DFT results

Crystal & Space group & System & Method & Volume per atom [Å³ per atom] & lab value \\
\hline
YSc4N5 & Immm & - & DFT (r2SCAN) & 12 & - \\
hexagonal niobium(IV) telluride (NbTe2) & P63/mmc & - & r2SCAN+rVV10 & 27 & NbTe2 (C2/m): volume = 26.20 Å³/atom (diffraction) \\
trigonal Al2 C4 Ti3 W3 & P3m1 & - & DFT (PBE) & 13 & - \\
tetragonal K1 La1 O6 Ti2 & P4/mmm & -1.5% [100] uniaxial strain & PET-OMat-S (machine-learned potential) & 12 & - \\
cubic potassium fluoride (KF) & Fm-3m & +1% [111] uniaxial strain & PBE+D3(BJ) & 19 & unstrained KF (Fm-3m): volume = 19.11 Å³/atom (diffraction) \\
orthorhombic Al1 As2 Li1 Pb1 & Pmmm & - & PBE+D3(BJ) & 25 & - \\
trigonal Mo4 S1 Se4 Te3 & P3m1 & biaxially strained by +1% in the (0001) plane & PBE+D3(BJ) & 21 & - \\
trigonal ordered Hf0.5Ti0.5S2 & P-3m1 & biaxially strained by +2% in the (0001) plane & r2SCAN+D3(BJ) & 21 & - \\
α-NaAlO2 & R-3m & +2.4% biaxial strain in the (0001) plane & DFT (PBE) & 10 & - \\
Ga2AlAs3 & P3m1 & - & DFT (PBE) & 24 & - \\
TiMoAl2 & Pmmm & - & MACE-MPA-0 (machine-learned potential) & 16 & - \\
ScIrSi3 & I4mm & +4.5% uniaxial strain along [110] & PET-OMat-S (machine-learned potential) & 17 & - \\
GaAlP2 & P-4m2 & - & GFN1-xTB (tight binding) & 22 & - \\
rhombohedral Pb1 S1 Se1 Sn1 & R3m & - & DFT (PBEsol) & 33 & - \\
tetragonal Al1 Ga1 Se4 Zn1 & I-4 & at p = 2 GPa & DFT (r2SCAN) & 23 & - \\
orthorhombic Ba2 La1 O6 Ta1 & Pmm2 & at p = 8 GPa & DFT (PBEsol) & 16 & - \\
orthorhombic ditantalum pentoxide (Ta2O5) & Cmmm & biaxially strained by -2% in the (100) plane & PET-MAD-S 1.6 (machine-learned potential) & 13 & unstrained Ta2O5 (Pmmm): volume = 12.73 Å³/atom (diffraction) \\
rhombohedral Ca1 Ce1 Fe2 O6 & R32 & at p = 2 GPa & CHGNet 0.3.0 (machine-learned potential) & 12 & - \\
tetragonal As2 Li2 Mg3 Te1 & P4/mmm & - & PET-OMAD-S (machine-learned potential) & 20 & - \\
orthorhombic Ge1 Sc2 Se2 Te2 & Imm2 & biaxially strained by -1% in the (001) plane & PET-MAD-S 1.6+D3(BJ) (machine-learned potential) & 26 & - \\
orthorhombic ordered Mg0.25Zn0.75O & Pmm2 & +0.8% [100] uniaxial strain & rigid-ion Morse (force field) & 12 & - \\
rhombohedral barium metatitanate & - & - & vdW-DF-cx & 13 & volume = 12.83 Å³/atom (diffraction) \\
TaCrMoC3 & P3m1 & - & DFT (PBEsol) & 10 & - \\
tetragonal Ba2 O6 Sn1 Ta1 & P4/mmm & biaxially strained by +3% in the (001) plane & SevenNet-0 (machine-learned potential) & 15 & - \\